{"compound": "Cd2Zn2SSe3", "space_group": "Pm, monoclinic", "system": "neutral S self-interstitial, cell size N_atoms = 32", "method": "HSE06@PBE", "theoretical widest band gap in the vicinity of the Fermi level [eV]": 1.875, "theoretical gap between the highest occupied and lowest unoccupied levels [eV]": 1.875}
{"compound": "In2Ga2AlAs5", "space_group": "R3m, rhombohedral", "system": "neutral Ga-on-In antisite (site 1 of 2), cell size N_atoms = 40", "method": "PBE0", "theoretical widest band gap in the vicinity of the Fermi level [eV]": 1.532, "theoretical gap between the highest occupied and lowest unoccupied levels [eV]": 1.532}
{"compound": "Ge5SiN8", "space_group": "Pm, monoclinic", "system": "neutral vacant N site (site 2 of 8), cell size N_atoms = 28", "method": "DFT (LDA)", "theoretical widest band gap in the vicinity of the Fermi level [eV]": 1.399, "theoretical gap between the highest occupied and lowest unoccupied levels [eV]": 0.000}
{"compound": "MnO", "space_group": "R-3m", "system": "neutral Mn vacancy, 28-atom cell", "method": "DFT-HSE06", "theoretical widest band gap in the vicinity of the Fermi level [eV]": 1.915, "theoretical gap between the highest occupied and lowest unoccupied levels [eV]": 0.183, "total spin magnetic moment of the cell [Bohr magnetons]": 3, "maximum local spin moment [Bohr magnetons]": 4.532, "lab value": "undoped MnO (Fm-3m): band gap 3.6 eV (298 K)"}
{"compound": "Cd3ZnSe4", "space_group": "P3m1, trigonal", "method": "DFT-PBE", "theoretical widest band gap in the vicinity of the Fermi level [eV]": 0.551, "theoretical gap between the highest occupied and lowest unoccupied levels [eV]": 0.551}
{"compound": "Mg2SiO4 (magnesium orthosilicate)", "space_group": "Fd-3m, cubic", "system": "neutral vacant Si site, cell size N_atoms = 56", "method": "HSE06+D4", "theoretical widest band gap in the vicinity of the Fermi level [eV]": 4.174, "theoretical gap between the highest occupied and lowest unoccupied levels [eV]": 1.697, "total spin magnetic moment of the cell [Bohr magnetons]": 4, "maximum local spin moment [Bohr magnetons]": 0.748, "lab value": "undoped Mg2SiO4 (forsterite, Pnma): band gap 8.7 eV (300 K, normal-incidence specular reflectance)"}
{"compound": "CdZn5O6", "space_group": "R3", "method": "HSE06@PBE", "theoretical widest band gap in the vicinity of the Fermi level [eV]": 2.196, "theoretical gap between the highest occupied and lowest unoccupied levels [eV]": 2.196}
{"compound": "Li5NCl2", "space_group": "R-3m, rhombohedral", "system": "C-for-N substitution, 1/4 substitution", "method": "SCAN", "theoretical widest band gap in the vicinity of the Fermi level [eV]": 1.433, "theoretical gap between the highest occupied and lowest unoccupied levels [eV]": 0.000}
{"compound": "alpha-boron", "space_group": "R-3m, rhombohedral", "system": "neutral B vacancy (7-fold site), cell size N_atoms = 48", "method": "DFT-r2SCAN", "theoretical widest band gap in the vicinity of the Fermi level [eV]": 0.826, "theoretical gap between the highest occupied and lowest unoccupied levels [eV]": 0.000, "lab value": "undoped B (phase not stated): band gap 1.6 eV (298 K, indirect)"}
{"compound": "Cs6Cl5Br", "space_group": "Cmmm, orthorhombic", "method": "MS2", "theoretical widest band gap in the vicinity of the Fermi level [eV]": 5.415, "theoretical gap between the highest occupied and lowest unoccupied levels [eV]": 5.415}
{"compound": "CsNaH2O2", "space_group": "Pm, monoclinic", "system": "neutral vacant O site (6-fold site), cell size N_atoms = 48", "method": "r2SCAN0", "theoretical widest band gap in the vicinity of the Fermi level [eV]": 4.022, "theoretical gap between the highest occupied and lowest unoccupied levels [eV]": 4.022}
{"compound": "CdZn2S3", "space_group": "P3m1, trigonal", "system": "neutral vacant S site (next to 3 Cd and 1 Zn), cell size N_atoms = 24", "method": "DFT-r2SCAN", "theoretical widest band gap in the vicinity of the Fermi level [eV]": 1.965, "theoretical gap between the highest occupied and lowest unoccupied levels [eV]": 1.965}
{"compound": "Sb2SeTe2", "system": "2D sheet", "method": "DFT-PBEsol", "theoretical widest band gap in the vicinity of the Fermi level [eV]": 0.784, "theoretical gap between the highest occupied and lowest unoccupied levels [eV]": 0.784}
{"compound": "GeSb2S2Te2", "space_group": "R3m, rhombohedral", "system": "neutral vacant Sb site (site 1 of 2), cell size N_atoms = 28", "method": "rVV10", "theoretical widest band gap in the vicinity of the Fermi level [eV]": 0.524, "theoretical gap between the highest occupied and lowest unoccupied levels [eV]": 0.000}
{"compound": "alpha-ScHO2", "space_group": "Pnma", "system": "neutral H vacancy, 32-atom cell", "method": "DFT-PBE", "theoretical widest band gap in the vicinity of the Fermi level [eV]": 4.123, "theoretical gap between the highest occupied and lowest unoccupied levels [eV]": 0.278}
{"compound": "HfZr3O8", "space_group": "I-42m, tetragonal", "method": "HSE06@PBE", "theoretical widest band gap in the vicinity of the Fermi level [eV]": 6.153, "theoretical gap between the highest occupied and lowest unoccupied levels [eV]": 6.153}
{"compound": "LiSrTiH6", "space_group": "F-43m, cubic", "method": "revPBE", "theoretical widest band gap in the vicinity of the Fermi level [eV]": 1.631, "theoretical gap between the highest occupied and lowest unoccupied levels [eV]": 0.000}
{"compound": "ScZnAlO4", "space_group": "R3m, rhombohedral", "method": "PBE0", "theoretical widest band gap in the vicinity of the Fermi level [eV]": 5.834, "theoretical gap between the highest occupied and lowest unoccupied levels [eV]": 5.834}
{"compound": "Li8S3O", "space_group": "Pm-3m, cubic", "method": "HSE06+D3(BJ)", "theoretical widest band gap in the vicinity of the Fermi level [eV]": 4.098, "theoretical gap between the highest occupied and lowest unoccupied levels [eV]": 4.098}
{"compound": "BaCu2Se2", "space_group": "I4/mmm, tetragonal", "system": "S-for-Se substitution, 1/10 substitution", "method": "PW91", "theoretical widest band gap in the vicinity of the Fermi level [eV]": 0.461, "theoretical gap between the highest occupied and lowest unoccupied levels [eV]": 0.461, "lab value": "undoped BaCu2Se2 (Pnma): band gap 1.63 eV (diffuse reflectance)"}
{"compound": "WS2 (tungsten disulfide)", "system": "In-for-W substitution in a sheet, 1/12 substitution", "method": "DFT-PBE", "theoretical widest band gap in the vicinity of the Fermi level [eV]": 0.765, "theoretical gap between the highest occupied and lowest unoccupied levels [eV]": 0.000}
{"compound": "GeSi11", "space_group": "P3m1, trigonal", "method": "MS2", "theoretical widest band gap in the vicinity of the Fermi level [eV]": 0.806, "theoretical gap between the highest occupied and lowest unoccupied levels [eV]": 0.806}
{"compound": "willemite-II silicon nitride", "system": "C-for-N substitution, dopant: C, 12.5%", "method": "DFT-HSE06", "remark": "doubtful: the cells may be in different spin or electronic states, so their differences needn't come from the stated change", "theoretical widest band gap in the vicinity of the Fermi level [eV]": 2.742, "total spin magnetic moment of the cell [Bohr magnetons]": 0.333, "maximum local spin moment [Bohr magnetons]": 0.137, "lab value": "undoped Si3N4 (amorphous): band gap 5.0 eV (approximate value)"}
{"compound": "Cd5ZnS3Se3", "space_group": "P3m1, trigonal", "method": "PBE0", "theoretical widest band gap in the vicinity of the Fermi level [eV]": 2.278, "theoretical gap between the highest occupied and lowest unoccupied levels [eV]": 2.278}
{"compound": "In3GaN4", "space_group": "P3m1, trigonal", "method": "PBE0", "theoretical widest band gap in the vicinity of the Fermi level [eV]": 1.591, "theoretical gap between the highest occupied and lowest unoccupied levels [eV]": 1.591}
{"compound": "Cs5AgSe3", "space_group": "P31m, trigonal", "system": "neutral vacant Se site, cell size N_atoms = 27", "method": "DFT (LDA)", "theoretical widest band gap in the vicinity of the Fermi level [eV]": 1.028, "theoretical gap between the highest occupied and lowest unoccupied levels [eV]": 1.028}
{"compound": "Mg2CdZnO4", "space_group": "P3m1, trigonal", "system": "neutral Zn-on-Cd antisite (site 2 of 2), cell size N_atoms = 48", "method": "WC", "theoretical widest band gap in the vicinity of the Fermi level [eV]": 0.641, "theoretical gap between the highest occupied and lowest unoccupied levels [eV]": 0.641}
{"compound": "O3-NaRhO2", "space_group": "R-3m, rhombohedral", "system": "Mg-for-Na substitution, 25% Mg doping, -3% biaxial strain in the (0001) plane", "method": "HSE06@PBE", "theoretical widest band gap in the vicinity of the Fermi level [eV]": 2.280, "theoretical gap between the highest occupied and lowest unoccupied levels [eV]": 2.280, "total spin magnetic moment of the cell [Bohr magnetons]": 1, "maximum local spin moment [Bohr magnetons]": 0.759, "lab value": "undoped NaRhO2 (R-3m): band gap 1.8 eV (298 K, UV-vis diffuse reflectance)"}
{"compound": "Mg6S5Se", "space_group": "P3m1, trigonal", "system": "Sb-for-Se substitution, 1/4 substitution", "method": "HSEsol", "theoretical widest band gap in the vicinity of the Fermi level [eV]": 1.452, "theoretical gap between the highest occupied and lowest unoccupied levels [eV]": 0.000}
{"compound": "In3Ga2Al3N8", "space_group": "P3m1, trigonal", "system": "neutral Al-on-Ga antisite (site 2 of 2), cell size N_atoms = 48", "method": "HSE06@PBE", "theoretical widest band gap in the vicinity of the Fermi level [eV]": 1.476, "theoretical gap between the highest occupied and lowest unoccupied levels [eV]": 1.476}
{"compound": "In2Ga2SSe3", "space_group": "P3m1, trigonal", "method": "DFT-HSE06", "theoretical widest band gap in the vicinity of the Fermi level [eV]": 1.388, "theoretical gap between the highest occupied and lowest unoccupied levels [eV]": 1.388}
{"compound": "Ga2BAl3N6", "space_group": "P31m, trigonal", "system": "neutral O interstitial defect, cell size N_atoms = 36", "method": "AM05", "theoretical widest band gap in the vicinity of the Fermi level [eV]": 2.882, "theoretical gap between the highest occupied and lowest unoccupied levels [eV]": 2.882}